Formula	Symmetry	Functional	Result	experimental value
bismuth magnesium telluride Bi2Mg8Te5	P3m1, #156	HSE	calculated minimum vertical gap between the valence and conduction bands 1.40 eV; calculated E_gap with SO coupling 0.81 eV	-
monoclinic Cu2SiS3	Cc	HSE	calculated minimum vertical gap between the valence and conduction bands 2.52 eV; mass density 3.90 g/cm³; energy relative to competing phases -28 meV per atom	band gap 2.56 eV (powder), density 3.63 g/cm³ (low-temperature)
K6OS2	P-62m, #189	HSE	calculated minimum vertical gap between the valence and conduction bands 3.06 eV	-
mercury oxide HgO	P3_121, #152	HSE	calculated minimum vertical gap between the valence and conduction bands 3.14 eV; calculated E_gap with SO coupling 3.02 eV; mass density 9.91 g/cm³; energy relative to competing phases -276 meV per atom	density 11.14 g/cm³ (trigonal); HgO (Pnma): band gap 2.19 eV (photoconductivity)